Computed values

Within PET-MAD-S 1.6 (machine-learned potential), Ge2NiZnZr2 in Immm is found to have a cell volume per atom of 16.4 A^3/atom.
Within PBEsol, AlCu in R-3m (+2.4% uniaxial strain along [0001]) is found to have a cell volume per atom of 13.5 A^3/atom. In experiments on unstrained AlCu (C2/m), the volume is 14.03 Å³/atom (diffraction).
L12 Ni3Mn in Pm-3m was studied in r2SCAN, where its cell volume per atom equals 11.2 A^3/atom. In experiments on it, the volume is 11.60 Å³/atom (diffraction).
beta-hafnium nitride chloride (+1.6% isotropic strain within the (0001) plane) was studied in PBE+D3(BJ), where its cell volume per atom equals 17.3 A^3/atom.
Within MACE-MPA-0 (machine-learned potential), Ni3PdPt4Si8 in Pm is found to have a cell volume per atom of 14.1 A^3/atom.
Within PBEsol, D023 HfAl3 in I4/mmm is found to have a cell volume per atom of 16.8 A^3/atom.
NaBiO2 in P4mm was studied in PBE, where its cell volume per atom equals 16.9 A^3/atom. When NaBiO2 (C2/c) is measured, the volume is 15.60 Å³/atom (diffraction).
rhombohedral bismuth was studied in PBE+D3(BJ), where its cell volume per atom equals 34.5 A^3/atom. Measurements on it find a volume of 35.07 Å³/atom (78 K, diffraction).
Within SevenNet-l3i5+D3(BJ) (machine-learned potential), ordered AlTe0.25Se0.5S0.25 in P3m1 is found to have a cell volume per atom of 25.8 A^3/atom.
Within r2SCAN, B1 indium antimonide is found to have a cell volume per atom of 28.2 A^3/atom. Experiment gives InSb (F-43m) a volume of 33.85 Å³/atom (diffraction).
AsIn3Sb2 in P3m1 was studied in PBEsol, where its cell volume per atom equals 32.5 A^3/atom.
ordered In0.4Ga0.4Al0.2P in Cm (+1% isotropic strain within the (010) plane) was studied in GFN1-xTB (tight binding), where its cell volume per atom equals 23.7 A^3/atom.
CoO4Ru2 in Fd-3m was studied in PET-OMat-S (machine-learned potential), where its cell volume per atom equals 11.2 A^3/atom.
Within PBEsol, InLiO6Si2 in Pmm2 is found to have a cell volume per atom of 10.3 A^3/atom. Experimentally, InLiO6Si2 (C2/c) has a volume of 11.19 Å³/atom (diffraction).
ordered Hf0.5Zr0.5O2 in P2_1/m was studied in PBEsol, where its cell volume per atom equals 11.5 A^3/atom.
Within PET-MAD-S 1.6 (machine-learned potential), BaP2 in P6/mmm is found to have a cell volume per atom of 24.6 A^3/atom.
ordered Sn0.5Si0.5O2 in C222_1 was studied in PBE, where its cell volume per atom equals 17.5 A^3/atom.
GeInSbSe4 in I-4m2 was studied in PBE, where its cell volume per atom equals 26.3 A^3/atom.
Within MACE-MPA-0+D3(BJ) (machine-learned potential), tetragonal perovskite barium titanate (-2% isotropic strain within the (110) plane) is found to have a cell volume per atom of 12.7 A^3/atom. Experimentally, unstrained BaTiO3 (P4mm) has a volume of 12.81 Å³/atom (298 K, diffraction).
Within PBE+D4, CsCl-type cesium auride (ε_[001] = -2.4%, uniaxial) is found to have a cell volume per atom of 39.7 A^3/atom. As measured, unstrained CsAu (Pm-3m) has a volume of 38.60 Å³/atom (293 K, diffraction).
ordered CuIn0.5Al0.5O2 in C2/m was studied in PBE, where its cell volume per atom equals 12.4 A^3/atom.
Within PBEsol, ordered Ni3Ga0.5Al0.5 in P4/mmm (under 1.5 GPa) is found to have a cell volume per atom of 10.9 A^3/atom.
Mo2S4Se2W in P3m1 (ε_[1-100] = +0.75%, uniaxial) was studied in rev-vdW-DF2, where its cell volume per atom equals 18.8 A^3/atom.
Within PET-OMat-S (machine-learned potential), Ti2Nb3C2N3 in R3m (at 6 GPa) is found to have a cell volume per atom of 10.5 A^3/atom.
Within PBEsol, B4CoLu2Ru5 in Cmmm (+2% isotropic strain within the (010) plane) is found to have a cell volume per atom of 12.6 A^3/atom.
Within PBEsol, CKOP in R3m is found to have a cell volume per atom of 26.5 A^3/atom.
Within PBEsol, B1 lanthanum arsenide is found to have a cell volume per atom of 28.5 A^3/atom. In experiments on it, the volume is 29.09 Å³/atom (diffraction).
ordered Cd0.375Hg0.375Zn0.25Se in Cmm2 was studied in PET-OMat-S (machine-learned potential), where its cell volume per atom equals 28.5 A^3/atom.
NbO6RuSr2 in I4/m (-1.5% isotropic strain within the (001) plane) was studied in PBEsol+D3(BJ)-ATM, where its cell volume per atom equals 11.9 A^3/atom.
Within PBE, V6Mn2Co4C in Fd-3m is found to have a cell volume per atom of 11.6 A^3/atom.
Within PBEsol, GdGe2Ru2 in I4/mmm is found to have a cell volume per atom of 17.5 A^3/atom.
hcp magnesium in P6_3/mmc (under 8 GPa) was studied in SCAN, where its cell volume per atom equals 19.3 A^3/atom. Experimentally, Mg (P63/mmc) at ambient pressure has a volume of 23.79 Å³/atom (diffraction).